Calculated properties

Within HSE12s, ordered Sn0.6Si0.4 in Imm2 is found to have an atomic volume of 28 Å³ per atom.

AlGaNP in P1 was studied in r2SCAN+D3(BJ), where its atomic volume equals 15 Å³ per atom.

NbVMn2 in Cmmm was studied in SG4, where its atomic volume equals 13 Å³ per atom.

Zn2SiO4 in I-42m (uniaxially strained by +1% along [001]) was studied in rigid-ion Morse (force field), where its atomic volume equals 12 Å³ per atom. Experimentally, unstrained Zn2SiO4 (R-3) has a volume of 12.52 Å³/atom (diffraction).

Within OFR2, ordered AuTe0.5S0.5 in Cmc21 (remark: doubtful: it relaxed to a cell whose proportions differ from the given one's by over 8%) is found to have an atomic volume of 24 Å³ per atom.

LiZnP in F-43m was studied in GGA-PBEsol, where its atomic volume equals 15 Å³ per atom. In experiments on it, the volume is 16.08 Å³/atom (diffraction).

zinc-blende CuBr was studied in GGA-PBEsol, where its atomic volume equals 22 Å³ per atom. When it is measured, the volume is 23.03 Å³/atom (diffraction).

Within PET-OMat-S (machine-learned potential), Ba2CaMgZn2Se6 in C2/m is found to have an atomic volume of 27 Å³ per atom.